PET-OMat-S+D3(BJ) (machine-learned potential) run on rhombohedral SnCaS2 (space group R-3m, no. 166) finished: atomic volume = 24 Å^3/atom
rMGGAC run on 4H-carborundum, [1-100], [0001] shear strain component = +1.2% finished: hole effective mass mh* harmonically averaged over directions = 0.701 m_e; vs experimental value: unstrained SiC (4H, P63mc): hole mass 1 m_e (300 K)
MEAM (force field) run on rhombohedral Ni7W6 (space group R-3m, no. 166) finished: atomic volume = 12 Å^3/atom
r²SCAN+rVV10+SOC run on orthorhombic C4H6N2S2Sn (space group Pmmn, no. 59), under an applied pressure of 1 GPa finished: atomic volume = 13 Å^3/atom; vs experimental value: C4H6N2S2Sn (Pmmn) at ambient pressure: volume 13.92 Å³/atom (174 K, diffraction)
rev-vdW-DF2 run on orthorhombic Mo3TiSe6Te2 (space group Imm2, no. 44), under an applied pressure of 4 GPa finished: electronic density of states near the Fermi level (within about 0.4 eV) = 0.433 states/eV per atom
LDA run on rhombohedral TaBiBa2O6, -2.4% strain along [11-20], no Poisson relaxation (remark: doubtful: the cells may differ in a second way, such as a distortion that only some of them made, so their differences needn't come from the stated change) finished: calculated band gap = 2.2 eV; vs experimental value: TaBiBa2O6 (R-3): band gap 3.2 eV (film, 40 nm, optical absorption)
r²SCAN+D3(BJ) run on monoclinic SeOCl2 (space group P21/m, no. 11), under an applied pressure of 1.5 GPa finished: lowest photon energy hν with α ≥ 10 μm⁻¹ = 3.532 eV, R(589 nm) = 15.47 %, index of refraction at 589 nm = 2.296, optical extinction coefficient at a wavelength of 589 nm = 0.000, index of refraction at 193 nm = 1.218, optical extinction coefficient at a wavelength of 193 nm = 0.648
SOGGA run on trigonal GaSrSiH (space group P3m1, no. 156), (10-10) plane strained biaxially by +2.4% finished: elastic strain energy = 7.052 meV atom⁻¹, direction-averaged in-plane stress σip (positive for tension) = 2.594 GPa
M05 run on triclinic GaAlBe2Si2N6 (space group P1, no. 1) finished: calculated band gap = 7.3 eV
mTASK run on monoclinic C20H12Cl2N4O4 (space group Cc, no. 9) (remark: doubtful) finished: hole effective mass mh* harmonically averaged over directions = 8.202 m_e
GGA-PBEsol run on tetragonal Hg2Sn2SeTe3 (space group I4/mmm, no. 139) finished: calculated band gap = 0.0 eV
rev-vdW-DF2 run on orpiment (diarsenic trisulfide) finished: heat of formation = -0.2 eV per atom; vs experimental value: formation enthalpy -83 kJ/mol (orpiment, single crystal, 298 K)
GGA-PBEsol run on trigonal Hg2PbTe3 (space group P-3m1, no. 164), under an applied pressure of 1 GPa finished: electronic density of states near the Fermi level (within about 0.2 eV) = 0.348 states/eV per atom
GGA-PBEsol run on Hf3InN2 (space group P63/mmc), at 16 GPa finished: atomic volume = 14 Å^3/atom
HSE06+BSE run on Li4HF3 (space group Pm-3m), +0.75% uniaxial strain along [111] finished: binding energy of the first direct exciton = 1.664 eV, energy of the lowest optically active exciton = 6.926 eV, refractive index n at 589 nm with electron-hole interaction = 1.597
r²SCAN run on Cu2GeS3 (space group Cm) finished: atomic volume = 19 Å^3/atom
HSE run on tetragonal magnesium boronitride (space group P4/mmm, no. 123), (001) plane strained biaxially by +2% finished: calculated minimum direct energy gap = 1.366 eV, median optical transition energy = 8.923 eV, elastic strain energy = 7.093 meV atom⁻¹, direction-averaged in-plane stress σip (positive for tension) = 5.333 GPa
r²SCAN run on tetragonal Ga5PtRu4 (space group P4/mmm, no. 123) finished: mass per unit volume = 11.49 g/cc, average nearest-neighbour interatomic distance = 2.583 angstrom, cell parameter a = 3.027 angstrom, unit cell dimension c = 14.95 angstrom, average distance from the Pt site to its 14 nearest neighbors = 2.829 angstrom
MACE-MPA-0 (machine-learned potential) run on Nb2Co3Al (space group P4/mmm), +4.5% biaxial strain in the (110) plane finished: elastic strain energy = 41.69 meV atom⁻¹, direction-averaged in-plane stress σip (positive for tension) = 9.595 GPa
G0W0+BSE run on triclinic C7H3ClN2O2 (space group P-1, no. 2), under an applied pressure of 3 GPa finished: binding energy of the first direct exciton = 2.616 eV, energy of the lowest optically active exciton = 4.266 eV, refractive index n at 589 nm with electron-hole interaction = 1.853
DSH run on FeNb2S6 (space group Cm), +1.6% uniaxial strain along [010] (remark: doubtful: the step to a band edge, which was taken from another method's bands, may not hold here) finished: calculated band gap = 1.7 eV
GGA-PBEsol run on tetragonal Co4Fe3Si (space group I4/mmm, no. 139) finished: heat of formation = -0.2 eV per atom
r²SCAN run on tetragonal CdSnTeSe (space group P4/mmm, no. 123) finished: cell parameter a = 4.316 angstrom, unit cell dimension c = 5.929 angstrom, mass per unit volume = 6.580 g/cc, average nearest-neighbour interatomic distance = 2.965 angstrom, shortest Cd–X distance (X in the first shell) = 2.965 angstrom, d_max from Cd to its first coordination shell = 3.052 angstrom
SevenNet-0 (machine-learned potential) run on tetragonal AlNa2H5 (space group P4/mmm, no. 123), (110) plane strained biaxially by +3.6% finished: elastic strain energy = 4.207 meV atom⁻¹, direction-averaged in-plane stress σip (positive for tension) = 1.601 GPa
LDA run on tetragonal AlAu4Mg3 (space group I4/mmm, no. 139) finished: atomic volume = 16 Å^3/atom
r²SCAN run on monoclinic AgCNS (space group C2/c, no. 15), under uniaxial strain of -1.5% in the [100] direction finished: d_max from S to its first coordination shell = 1.638 angstrom, average transverse strain = 0.667 %
PET-OMat-S (machine-learned potential) run on tetragonal MoCr4Ta5 (space group P4/mmm, no. 123) finished: bulk elastic modulus = 214 GPa
HSE06+D3(BJ) run on trigonal Nb2Cu3S8 (space group P-3m1, no. 164), in the Pd3Nb2S8 lattice finished: maximum spin magnetic moment on a single atom = 0.385 Bohr magnetons
WC run on Mo3Ru3AgAl (space group Pmm2) finished: electronic density of states near the Fermi level (within about 0.2 eV) = 0.967 states/eV per atom
SevenNet-l3i5 (machine-learned potential) run on orthorhombic FeWV6 (space group Amm2, no. 38), (001) plane strained biaxially by -0.5% finished: elastic strain energy = 0.489 meV atom⁻¹, direction-averaged in-plane stress σip (positive for tension) = -1.165 GPa
GGA-PBEsol run on monoclinic Zn2CaRb2S4 (space group C2/m, no. 12) (remark: without LO-TO splitting) finished: ω_max(Γ) = 325 cm⁻¹
GAM run on tetragonal CuRh8 (space group I4/mmm, no. 139) finished: electronic density of states near the Fermi level (within about 0.2 eV) = 1.866 states/eV per atom